[rev-vdW-DF2] Zr2Hf2PtSe10 (P3m1) (remark: doubtful: the gap is so narrow that the bands may be crossed or inverted): calculated smallest direct gap = 0.827 eV
[HSE] cobalt metal (Fm-3m), -1% uniaxial strain along [001]: electronic DOS in a window of about ±0.2 eV centered on the Fermi energy = 0.432 states/eV per atom, DOS spin polarization near EF = -53.85 %, largest local spin magnetic moment μ_spin = 1.974 μ_B [lab value: Co (cubic close-packed (fcc), nanocrystalline, Fm-3m): ordered moment = 1.8 μB (film, 21.6 nm, for Co, 300 K, SQUID magnetometry)]
[HSE] Zr2VAl3 (R-3m), spins alternating (10-10) planes: electronic DOS in a window of about ±0.4 eV centered on the Fermi energy = 0.458 states/eV per atom, largest local spin magnetic moment μ_spin = 2.075 μ_B
[r²SCAN] Ti4Si2CN (P-3m1): ΔEf = -1.11 eV/atom
[GGA-PBEsol] ordered Cd0.375Hg0.625Te (R3m): ΔEf = -0.23 eV/atom
[r²SCAN] Al2Ti6C (Fm-3m): ΔEf = -0.47 eV/atom
[LAK] orthorhombic AgCNS (remark: doubtful: it includes the strain energy of another functional's geometry): ΔEf = 0.07 eV/atom [lab value: AgCNS (C2/c): formation enthalpy = 21 kcal/mol]
[N12-SX] TiZrBaO5 (C2/c): calculated smallest direct gap = 5.283 eV, median photon energy of the optical transitions = 9.657 eV
[HSE12] Co5Rh (P-62m) (remark: doubtful: it relaxed to a cell whose proportions differ from the given one's by over 8%): magnetic moment = 1.94 μB/atom
[LDA] In4SrBaO8 (P1) (remark: doubtful): harmonic average of the effective mass of holes over crystal directions = 2.366 mₑ
[SevenNet-0 (machine-learned potential)] Mo8Ru (I4/mmm) (remark: without LO-TO splitting): maximum zone-center phonon frequency (no LO-TO splitting) = 194 cm⁻¹
[r²SCAN] InCa2 (Cmcm), at 1.5 GPa: volume per atom = 30.6 Å^3/atom [lab value: InCa2 (Pnma) at ambient pressure: volume = 32.53 Å³/atom (diffraction)]
[EAM (force field)] PtAl5 (P-3m1) (remark: doubtful: it relaxed to a cell whose proportions differ from the given one's by over 8%): volume per atom = 15.9 Å^3/atom
[r²SCAN] FeCs2BrF6 (I4/mmm), -1.2% uniaxial strain along [110]: unit-cell parameter a = 7.002 Å, lattice parameter c = 8.067 Å, density ρ = 4.329 g/cm^3, mean nearest-neighbor separation = 2.187 Å, shortest Cs nearest-neighbour distance = 3.235 Å, largest Cs–ligand distance in the first coordination shell = 3.501 Å
[r2SCAN0] Cd2HgS3 (Cc): calculated energy band gap = 2.46 eV
[HSE06+D3(BJ)] C6H15N3O7 (P21): calculated smallest direct gap = 5.853 eV
[GGA-PBEsol] Al2InAs3 (Imm2), +1% uniaxial strain along [001] (remark: without LO-TO splitting): maximum zone-center phonon frequency (no LO-TO splitting) = 350 cm⁻¹
[r²SCAN] FeIn4 (Im-3m): DOS spin polarization near EF = 13.63 %, C11 = 120.2 GPa, C12 = 27.24 GPa, largest local spin magnetic moment μ_spin = 2.485 μ_B
[r2SCAN+SOC] SnNiAu2 (R3m), +1.8% shear strain between [1-100] and [0001]: calculated energy band gap = 0.00 eV
[MACE-MPA-0+D3(BJ) (machine-learned potential)] GaRbAsH (P63mc): ΔEf = -0.41 eV/atom
[rev-vdW-DF2] Hg2Cd2STe3 (P3m1), +1% biaxial strain in the (0001) plane, other dimensions held: energy relative to the unstrained structure = 1.812 meV atom⁻¹, mean in-plane stress (negative in compression) = 0.840 GPa
[GAM] Ta2WVTe8 (P3m1), +1.6% biaxial strain in the (0001) plane (remark: doubtful): magnetic moment = 0.09 μB/atom
[HSE] Zn2YbP2 (P-3m1): ΔEf = -0.81 eV/atom
[GGA-PBEsol] IrLaMgGe2 (I-4m2): volume per atom = 19.2 Å^3/atom
[GGA-PBEsol] Mn2FeIr2CoAl2 (P-4m2): ΔEf = -0.40 eV/atom
[LDA] Ni5Co4Mo3 (P4/mmm): electronic DOS in a window of about ±0.4 eV centered on the Fermi energy = 1.298 states/eV per atom
[SevenNet-l3i5 (machine-learned potential)] Co3Fe (Pmmn), at 7.5 GPa: volume per atom = 10.1 Å^3/atom
[OFR2] Ca2BiNbO6 (C2/m): calculated smallest direct gap = 2.091 eV
[GGA-PBEsol] AlInO3 (R3c): bulk modulus K = 181 GPa
[LDA] NbMnPtAl (F-43m): volume per atom = 14.1 Å^3/atom
[PET-OMAD-S (machine-learned potential)] PtCdBa (P4/nmm), +2.4% biaxial strain in the (001) plane: energy relative to the unstrained structure = 5.265 meV atom⁻¹, mean in-plane stress (negative in compression) = 1.171 GPa
[GGA-PBEsol] LaIn5Sr4 (P4/mmm): volume per atom = 31.5 Å^3/atom